Crystal; Symmetry; System; Method; Computed Eg [eV]; lab value
CuSn3O4; P4mm; +1.6% biaxial strain in the (001) plane; PBEsol+D3(BJ); 0.00; -
yttrium scandium gallium nitride Y2Sc5GaN8; P4/mmm; +2% biaxial strain in the (001) plane; HSE; 1.12; -
Pt3Se4S2; -; isolated sheet; HSE06@PBE; 2.10; -
Mo2SeTe3; P-6m2; -1% biaxial strain in the (0001) plane; HSE06@PBE; 0.77; -
33R-SiC; -; +1.6% uniaxial strain along [0001], other dimensions held; GFN1-xTB (tight binding); 2.24; unstrained SiC (33R, R3m): band gap = 3.0 eV
cadmium zinc sulfide CdZnS2; P3m1; +2% uniaxial strain along [0001]; MS2; 1.61; -
gallium telluride Ga2Te5; I4/m; -; HSE06@PBE; 1.25; Ga2Te5 (I4/m): smallest direct gap = 1.36 eV (film, optical absorption corrected for scattering)
beryllium lanthanum antimonide Be3La2Sb4; P-6m2; -; HSEsol; 0.00; -
magnesium cadmium zinc oxide Mg2CdZn2O5; R3m; -1% uniaxial strain along [11-20]; DFT-LDA; 0.62; -
copper gallium tin oxide CuGaSn2O6; R3; -; PBE+U; 0.00; -
gallium scandium nitride GaSc5N6; P-6m2; -; GW (G0W0 from PBE); 2.13; -
cubic BaCl2; Fm-3m; +1% uniaxial strain along [001]; GW (G0W0 from PBE); 7.77; -
tin carbide SnC3; P-4m2; +0.8% uniaxial strain along [001]; PBE0@PBE; 1.65; -
MgCdSe2; R3m; -; HSE06@PBE; 2.18; -
lead zirconium titanium oxide Pb2ZrTiO6; Amm2; +1% uniaxial strain along [100]; GGA-PBEsol; 2.21; -
trigonal GeSb2Te4; -; +5.4% shear strain between [11-20] and [1-100]; GGA-PBE; 0.00; -
K2MgH4; I4/mmm; +2.4% biaxial strain in the (001) plane; GGA-PBEsol; 3.27; -
Ir-Al compound IrAl; P3m1; -3% biaxial strain in the (0001) plane, other dimensions held; r²SCAN; 0.00; -
Sn2Ge2P2IBr; -; isolated sheet, -1.5% biaxial strain in its plane; r²SCAN; 1.01; -
KScSiO4; P63; -; DFT-LDA; 4.09; -
full-Heusler TiNi2Sn; -; -; vdW-DF-C09; 0.00; band gap = 0 eV (Heusler, a metal, no gap)
MgGe2ZrO5; P3m1; -0.75% biaxial strain in the (0001) plane; r²SCAN; 1.26; -
galaxite (MnAl2O4); -; on the lattice of MnFe2O4; GGA-PBE; 1.87; -
scandium lead tantalum oxide ScPb2TaO6; Amm2; -; HSE; 3.88; -
rutile (TiO2); -; -; GW (G0W0 from PBE); 3.20; band gap = 3.0 eV (rutile)
SbSBr; Pnma; -; PBE0@PBE; 2.93; band gap = 2.22 eV
SnGe2O6; C222; -; PBE0@PBE; 5.18; -
cerium zirconium oxide Ce3ZrO8; P4/mmm; -; HSE; 3.60; -
lithium niobium oxide LiNbO3; C2/m; -; WC; 3.54; LiNbO3 (R3c): band gap = 4.0 eV (approximate value)
CsCl-type RbBr; Pm-3m; +2.25% uniaxial strain along [110]; r2SCANh; 5.55; unstrained RbBr (NaCl structure, Fm-3m): band gap = 7.2 eV
Sn3GeSi2N8; Imm2; +1.12% shear strain between [001] and [010]; HSE06@PBE; 2.04; -
SbB5P6; Amm2; -; r2SCAN+rVV10; 0.00; -